DFT-r2SCAN run on Eu2YAgSe4 (I4/mmm) finished: atomic volume = 26.6 A^3/atom
DFT-r2SCAN run on PrAlO3 (R-3c) finished: atomic volume = 10.7 A^3/atom; vs measured: volume 10.78 Å³/atom (diffraction)
r²SCAN+D4 run on AcTeI (P2_1/c) finished: ρ = 6.22 g/cm3, formation energy with respect to competing phases = 42 meV atom⁻¹
DFT-PBE run on WIr3 (Pm-3m) finished: atomic volume = 14.8 A^3/atom; vs measured: WIr3 (P63/mmc): volume 14.35 Å³/atom (diffraction)